Within r2SCAN+D3(BJ), InCuBi$_2$O$_2$S$_2$ [P$\bar{4}$m2, no. 115] is found to have a DOS near E$_F$ (about ±0.2 eV) of 0.219 states/eV per atom.
BeCd$_3$S$_2$Te$_2$ [R3m, no. 160] was studied in MACE-MPA-0 (machine-learned potential), where its G$_{VRH}$ equals 15.97 GPa, its Hill-averaged Young's modulus equals 43.03 GPa, its C11 equals 68.40 GPa, its C12 equals 31.94 GPa, its C13 equals 33.35 GPa and its C33 equals 93.47 GPa.
Fe$_6$PtNi$_2$ [P$\bar{3}$m1, no. 164] was studied in MN15-L, where its DOS near E$_F$ (about ±0.2 eV) equals 0.880 states/eV per atom, its spin polarization around the Fermi energy equals -71.03 % and its largest local magnetic moment (spin contribution) equals 3.038 μB.
Within HSE, Au$_2$CuIn [I4/mmm, no. 139] is found to have an average volume per atom of 17.2 Å^3/atom.
Within GGA-PBEsol, Lu$_2$Ge$_2$O$_5$ [P$\bar{3}$m1, no. 164] is found to have a harmonic average of the effective mass of holes over crystal directions of 1.570 m_e.
FePt$_3$Cd$_2$ [P4/mmm, no. 123] was studied in SOGGA, where its total magnetic moment per atom equals 0.59 μ_B/atom.
MnNi$_2$ [C2/m, no. 12] (+1.5% axial strain in the [010] direction) was studied in MEAM (force field), where its average volume per atom equals 11.5 Å^3/atom.
Co$_4$ZnGa$_3$ [P4/mmm, no. 123] was studied in HISS, where its average volume per atom equals 11.2 Å^3/atom.
Within r²SCAN, CrRuP [Pnma, no. 62] (+2.4% isotropic strain within the (001) plane) is found to have a total magnetic moment per atom of 0.00 μ_B/atom.
Within HSE, Nb$_2$Rh$_2$GaBi [I$\bar{4}$2d, no. 122] is found to have a bulk elastic modulus of 170 GPa.
C$_{14}$H$_8$S$_2$ [P2$_1$/c, no. 14] was studied in SevenNet-l3i5+D3(BJ) (machine-learned potential), where its average volume per atom equals 11.3 Å^3/atom. Experiment gives C14H8S2 (P21/c) a volume of 11.02 Å³/atom (123 K, diffraction).
Within PET-OMAD-S+D3(BJ) (machine-learned potential), SbAsSe$_4$ [P$\bar{1}$, no. 2] is found to have an average volume per atom of 23.7 Å^3/atom.
NbCu$_2$ [Immm, no. 71] was studied in PET-OMat-S (machine-learned potential) (remark: doubtful: it relaxed to a cell whose proportions differ from the given one's by over 8%; without LO-TO splitting), where its top zone-centre optical mode equals 227 1/cm.
Within rev-vdW-DF2, tantalum ditelluride (TaTe$_2$) [P6$_3$/mmc, no. 194] is found to have a DOS near E$_F$ (about ±0.4 eV) of 0.615 states/eV per atom.
Within r²SCAN, ordered GeTe$_{0.5}$S$_{1.5}$ [C2, no. 5] (remark: doubtful) is found to have a harmonic average of the effective mass of holes over crystal directions of 1.415 m_e.
Within GGA-PBEsol, Pb4SnS3Se2 [I4/mmm] (+1.2% biaxial strain in the (110) plane) is found to have an E$_{strained}$ − E$_{unstrained}$ of 3.346 meV per atom and a ⟨σ$_∥$⟩ (tension positive) of 1.670 GPa.
CsAu2PO4 [I-42m] was studied in GGA-PBEsol, where its DOS near E$_F$ (about ±0.2 eV) equals 0.121 states/eV per atom.
SiPd$_2$ [I4/mmm, no. 139] (strained +2.25% in shear between [100] and [001]) was studied in r²SCAN, where its DOS near E$_F$ (about ±0.2 eV) equals 0.333 states/eV per atom, its E$_{strained}$ − E$_{unstrained}$ equals 1.431 meV per atom and its shear component of the stress tensor equals 1.457 GPa.
Within LDA, ordered Hf$_{0.25}$Zr$_{0.75}$S$_{0.75}$Se$_{1.25}$ [Cm, no. 8] (strained +1.5% in shear between [010] and [100]) is found to have a calculated band gap E$_g$ of 0.35 eV.
CaPdRuGe$_2$ [I$\bar{4}$m2, no. 119] was studied in GGA-PBEsol, where its E$_f$ equals -0.64 eV/atom.
SrAu$_3$Ni$_2$ [P6/mmm, no. 191] was studied in r²SCAN, where its bulk elastic modulus equals 117 GPa.
TiFe4Ir [F-43m] (+2.4% uniaxial strain along [001], other dimensions held) was studied in r²SCAN (remark: doubtful), where its total magnetic moment per atom equals 1.71 μ_B/atom.
Within LAK, CsInS2 [R-3m] (on the lattice of CsScS2) is found to have a harmonic average of the effective mass of holes over crystal directions of 0.765 m_e.
Within OFR2, SeO3 [Cmcm] (at 4 GPa) is found to have a harmonic average of the effective mass of holes over crystal directions of 2.424 m_e.